Computed values

formula	space group	measured	functional	remark	volume [Å³/atom]
Ba3Sr5Mg	Imm2	-	r2SCAN	-	53.7
scandium platinum silicide (ScPt2Si2)	P4/nmm	-	PBEsol	-	15.9
intermetallic Sc6Ru4CuAu	I4/mmm	-	PBEsol	-	16.5
francium gold selenide (FrAuSe)	Cmcm	-	r2SCAN	-	38.6
scandium nickel platinum selenide (Sc4NiPt3Se14)	R-3m	-	PBEsol	-	21.2
TiMnSb	Pnma	-	r2SCAN+rVV10	doubtful	18.0
hafnium tantalum silicide (HfTaSi)	Fmmm	-	r2SCAN	-	17.7
Cu4ScInAl2S4Se4	C2	-	r2SCAN	-	21.2
SrPb2O2BrCl	P-1	-	LDA	-	23.1
AgBSe2	P-1	-	PET-MAD-S 1.6+D3(BJ) (machine-learned potential)	-	24.1
Ca4MgCo3S8	Fmm2	-	PET-OMat-S (machine-learned potential)	-	19.3
nickel silicide (NiSi)	Pmmn	NiSi (Pnma): volume = 12.09 Å³/atom (diffraction)	TM	-	11.2
neptunium palladium silicide (NpPd2Si2)	I4/mmm	-	r2SCAN	not the ground state	17.3
Sr4N2FBr	C2/m	-	PBEsol	-	21.1
yttrium iron germanide (YFeGe)	I4/mmm	-	PBEsol	-	17.8
intermetallic CrZn8	I4/mmm	-	PBEsol	-	13.7
scandium chromium fluoride (Sc2CrF8)	C2/m	-	r2SCAN+rVV10	-	12.5
lithium cadmium cobalt nitride (Li2CdCoN2)	Cm	-	SevenNet-l3i5 (machine-learned potential)	-	11.6
intermetallic VRh2	Pnma	-	PBEsol	-	13.4
intermetallic ZrCoBi	F-43m	-	PBEsol	-	19.3
intermetallic Ru5Ir6Co	Immm	-	r2SCAN	-	13.7
Bi4Se3O4	Amm2	-	r2SCAN	-	19.9
intermetallic HfNbPt14	Cmmm	-	PBEsol	-	15.3
intermetallic BaCaPb4	Pnma	-	r2SCAN+SOC	-	33.8
intermetallic Mg5Pt3	I4/mcm	-	PET-OMAD-S (machine-learned potential)	-	17.2
BeHg2ZnSeTe3	Pm	-	SCAN+rVV10	-	27.7
Sc4Zr2Al2SiC	I4/mmm	-	LDA	-	19.9
tin oxide (SnO2)	P6222	SnO2 (P42/mnm): volume = 11.97 Å³/atom (diffraction)	MACE-MPA-0 (machine-learned potential)	-	23.0
MgCN2	P63/mmc	-	r2SCAN	-	10.9
cesium tin antimonide (CsSnSb)	P63mc	-	HSE06	-	41.6
AcSCl	F-43m	-	PET-OMat-S (machine-learned potential)	-	29.3
intermetallic CaCu2Al2	I4/mmm	-	SevenNet-0 (machine-learned potential)	-	17.9